The (111) surface of WRuP (space group Pnma) was studied in DFT-r2SCAN, where its work function equals 4.5 eV.
The (11-26) surface of SbTe4 (space group R-3m) was studied in r²SCAN+rVV10, where its work function equals 4.7 eV.
The (001) surface plane of Sc5Ta2B12 (space group No. 10) was studied in DFT-r2SCAN, where its work function equals 4.2 eV.
The (100) surface plane of TaW2GeSi5 (space group No. 5) was studied in DFT-r2SCAN, where its work function equals 4.4 eV.
The (111) surface of Y2ZnAs4 (space group P-4m2) was studied in DFT-PBEsol, where its work function equals 4.1 eV.
The (10-10) surface of ScS (space group P63/mmc) was studied in DFT-r2SCAN, where its work function equals 3.0 eV.
The (001) surface plane of BaOsIrB2 (space group No. 119) was studied in DFT-r2SCAN, where its work function equals 1.9 eV.
The (331) surface plane of Ta8MoGa2Sn (space group No. 66) was studied in DFT-PBEsol, where its work function equals 4.1 eV.
The (001) surface of YRu2Si2 (space group I4/mmm) was studied in r²SCAN+rVV10, where its work function equals 2.5 eV.
Within DFT-r2SCAN, the (20-21) surface of WRe2C2 (space group P63/mmc) is found to have a work function of 5.1 eV.
Within r²SCAN+rVV10, the (011) surface plane of CuPS (space group No. 62) is found to have a work function of 5.3 eV.
The (10-16) surface plane of SmBi8 (space group No. 164) was studied in r²SCAN+rVV10, where its work function equals 4.2 eV.
The (11-24) surface plane of Sc2B2S (space group No. 187) was studied in DFT-r2SCAN, where its work function equals 3.4 eV.
The (112) surface plane of Pd2CuGa (space group No. 139) was studied in DFT-PBEsol, where its work function equals 4.9 eV.
Within DFT-r2SCAN, the (112) surface plane of TaCuSi (space group No. 129) is found to have a work function of 4.5 eV.
Within DFT-r2SCAN, the (100) surface of FePtSb6 (space group Pn-3) (no spin) is found to have a work function of 4.6 eV.
Within r²SCAN+D4, the (0001) surface plane of Ti (titanium) (space group No. 166) is found to have a work function of 4.5 eV. In the lab, Ti (P63/mmc) shows a work function of 4.45 eV ((0001) face).
The (041) surface plane of HfCoAl2 (space group No. 63) (no spin) was studied in DFT-r2SCAN, where its work function equals 4.0 eV.
Within r²SCAN+rVV10, the (12-32) surface of W5Mo (space group P-3m1) is found to have a work function of 4.3 eV.
Within DFT-PBEsol, the (0001) surface plane of Ti2BS (space group No. 166) is found to have a work function of 5.0 eV.
The (100) surface plane of CoPt (space group No. 51) was studied in DFT-r2SCAN, where its work function equals 5.1 eV.
The (311) surface plane of Ni2Al3Ge (space group No. 224) (no spin) was studied in DFT-r2SCAN, where its work function equals 4.3 eV.
Within DFT-r2SCAN, the (41-50) surface of ZrNb6 (space group R-3) is found to have a work function of 4.5 eV.
Within DFT (LDA), the (110) surface plane of ErHg2In (space group No. 225) is found to have a work function of 4.4 eV.
The (0001) surface of ScHfNb4 (space group P-3m1) was studied in DFT-PBEsol, where its work function equals 3.3 eV.
Within DFT-r2SCAN, the (0001) surface plane of Li2Cu5S5 (space group No. 166) is found to have a work function of 5.5 eV.
The (113) surface plane of Li4Pd2GeTe (space group No. 115) was studied in r²SCAN+rVV10, where its work function equals 3.9 eV.
The (201) surface plane of Nb6AlSn (space group No. 200) was studied in DFT-PBEsol, where its work function equals 4.1 eV.
Within DFT-r2SCAN, the (110) surface plane of Co4PtGa5 (space group No. 83) is found to have a work function of 4.5 eV.
Within DFT-r2SCAN, the (021) surface of Li3Mn3Sn2 (space group Cmmm) is found to have a work function of 2.7 eV.
The (201) surface plane of Sc3TiN4 (space group No. 65) was studied in DFT-r2SCAN, where its work function equals 2.5 eV.
The (100) surface of Mn3GeAs4 (space group I-42m) was studied in DFT-r2SCAN, where its work function equals 5.0 eV.